{"formula": "Na₂TaNbO₆", "sg": "R3, #146", "case": "neutral Ta interstitial, 40-atom supercell, elemental reference states", "xc": "AM05", "remark": "doubtful: it includes the strain energy of another functional's geometry", "defect formation energy [eV]": 2.9}
{"formula": "TiNbO₄", "sg": "Cmmm, #65", "case": "neutral vacant O site (next to 2 Nb and 1 Ti), periodic cell with 24 atoms", "xc": "LAK", "density of states within about 0.4 eV of the Fermi level [states/eV per atom]": 0.310}
{"formula": "phenacite-type Ge₃N₄", "case": "(0001) surface plane, 6.2 Å thin film", "xc": "LDA", "electron affinity [eV]": 5.2}
{"formula": "zinc-blende SnC", "xc": "mBJ", "calculated widest gap near the Fermi level [eV]": 1.375, "calculated gap between filled and empty levels [eV]": 1.375}
{"formula": "Al₂Cu", "case": "(100)-oriented film, thickness ≈ 13 Å, Ru substituted for the outermost Cu", "xc": "PBE", "work function [eV]": 4.4}
{"formula": "ordered NbBr₁.₅Cl₂.₅", "sg": "P1, #1", "xc": "PET-MAD-S 1.6+D3(BJ) (machine-learned potential)", "bulk modulus [GPa]": 17}
{"formula": "ZrO2", "sg": "P42/nmc", "xc": "rigid-ion Morse (force field)", "remark": "doubtful: this method may have relaxed the cell to another structure than the given one", "volume [Å³/atom]": 11, "experimental value": "volume 11.16 Å³/atom (diffraction)"}
{"formula": "ordered Zn₀.₅Cd₀.₅O", "sg": "P4/mmm, #123", "case": "(110) surface plane, 4.5 Å thin film", "xc": "LDA+U", "remark": "doubtful: it includes the strain energy of another functional's geometry", "surface energy [J/m2]": 0.8}
{"formula": "Al6P5As", "sg": "R3", "xc": "HSE06@PBE", "calculated band gap [eV]": 2.6}
{"formula": "YSeH", "sg": "P6̄m2, #187", "case": "(112̄0) surface plane, 5.7 Å thin film", "xc": "LAK", "electron affinity [eV]": 3.0}
{"formula": "Ta₅NbC₃N₃", "sg": "Amm2, #38", "xc": "PET-OMAD-S (machine-learned potential)", "lowest optical phonon at the zone centre (negative if imaginary) [cm⁻¹]": 134.8}
{"formula": "ordered Sc₀.₅In₀.₅N", "sg": "Pmm2, #25", "case": "neutral In-on-Sc antisite (site 3 of 3), periodic cell with 24 atoms", "xc": "AM05", "calculated widest gap near the Fermi level [eV]": 1.351, "calculated gap between filled and empty levels [eV]": 1.351}
{"formula": "Si₂C₃", "sg": "I4̄m2, #119", "case": "neutral He interstitial, 50-atom simulation cell, C-rich chemical potentials", "xc": "r2SCAN", "defect formation energy [eV]": 3.4}
{"formula": "FeSi-type RuSi", "sg": "P2₁3, #198", "case": "(001) surface plane, 7.1 Å thin film", "xc": "PBE", "surface energy [J/m2]": 2.1}
{"formula": "PbPTe₃", "sg": "R3̄, #148", "case": "two-dimensional crystal, thickness 1 layer", "xc": "rSCAN", "ionization energy [eV]": 5.4}
{"formula": "Al3GaF12", "sg": "Im-3m", "xc": "PBEsol", "density [g/cm³]": 3.157, "mean distance to the nearest neighbour [Å]": 1.813, "lattice constant a [Å]": 7.358, "mean distance from Al to its 6 nearest neighbours [Å]": 1.822, "mean distance from Ga to its 6 nearest neighbours [Å]": 1.892}